* delafossite CuAlO₂ [R3̄m]: r2SCANh (remark: of the electrons alone, at long wavelengths) optical refractive index 2.20, linear birefringence 0.319
* Cu₁₂Sb₄S₁₃ tetrahedrite: vdW-DF2 bulk modulus 47 GPa; vs observed: bulk modulus 56.4 GPa (cubic tetrahedrite, low-pressure region, synchrotron X-ray diffraction in diamond anvil cell)
* CsCl-type LuPd [Pm3̄m]: PET-OMat (a learned potential that was trained on PBE), at its own relaxed structure and not DFT's ΔHf -0.97 eV atom⁻¹
* KV₄O₁₀ (potassium vanadium oxide) [Cmcm]: BEEF-vdW (remark: in its own antiferromagnetic order) net spin moment 0.00 μ_B/atom
* Heusler Co₂FeGe: BEEF-vdW unit cell dimension a 5.771 Å; vs observed: a = 5.743 Å (powder X-ray diffraction)
* pyrite-type RuS₂: vdW-DF-cx calculated band gap Eg 0.48 eV; vs observed: band gap 1.3 eV
* Tl₂Hg₃Se₄ (thallium mercury selenide) [C2/c]: vdW-DF2 unit cell dimension a 13.000 Å, cell parameter along the b axis 7.222 Å, lattice constant c 14.634 Å, angle β between lattice vectors a and c 115.48 °
* Ta₄AlC₃ MAX phase: SCAN isotropic shear modulus 156 GPa, isotropic modulus of elasticity E 389 GPa, isotropic Poisson's ratio 0.245, elastic constant C11 487 GPa, elastic constant C12 146 GPa, elastic constant C13 148 GPa; vs observed: shear modulus 132 GPa, Young's modulus 324 GPa (β, 413 MAX phase), Poisson's ratio 0.23 (β)